First-principles data

According to HSE, In2TeS2 (I41md) has a theoretical bandgap energy of 2.51 eV.
According to HSE06 with spin-orbit coupling, Cu2InGaTe2Se2 (C2) has a theoretical bandgap energy of 0.81 eV.
In the lab, La2NiO4 (Cmce) shows an optical gap of 4.0 eV (for charge-transfer excitations, at an unstated temperature). According to r2SCAN+U, low-temperature orthorhombic La2NiO4 has a theoretical bandgap energy of 2.48 eV.
At the r2SCAN+rVV10 level, NbRu2Ti (No. 225) shows a theoretical bandgap energy of 0.00 eV.
In the lab, CdGa2O4 (Fd-3m) shows a band gap of 3.5 eV (powder, diffuse reflectance). According to HSE, spinel cadmium gallium oxide (No. 227) has a theoretical bandgap energy of 3.40 eV.
At the r²SCAN level, CuPdY (No. 63) shows a theoretical bandgap energy of 0.00 eV.
At the HSE level, B2HfO6Tl2 (No. 166) shows a theoretical bandgap energy of 4.79 eV.
At the r2SCAN+rVV10 level, NaO8P2Sb (No. 12) shows a theoretical bandgap energy of 3.40 eV.
At the GGA-PBEsol level, Al4SbAs3 (P-43m) shows a theoretical bandgap energy of 0.65 eV.
According to HSE, As8In9N (No. 1) has a theoretical bandgap energy of 0.00 eV.
At the HSE06 with spin-orbit coupling level, Au3Bi2Sn (No. 63) shows a theoretical bandgap energy of 0.00 eV.
Experimentally, Mg0.75Cd0.25Te (alloy, F-43m) has a band gap of 2.8 eV (film). At the DD-r2SCANH with spin-orbit coupling level, ordered Mg0.75Cd0.25Te (No. 215) shows a theoretical bandgap energy of 3.09 eV.
According to r2SCANh, Ba8Zn15BeO24 (Fmm2) has a theoretical bandgap energy of 3.15 eV.
When MgCl2 (R-3m) is measured, the band gap is 9.2 eV. At the HSE level, CdI2-type anhydrous magnesium chloride shows a theoretical bandgap energy of 6.95 eV.
At the HSE level, Pt11S24Ti (No. 148) shows a theoretical bandgap energy of 1.02 eV.
At the HSE level, Zn3W2O9 (P21/m) shows a theoretical bandgap energy of 5.25 eV.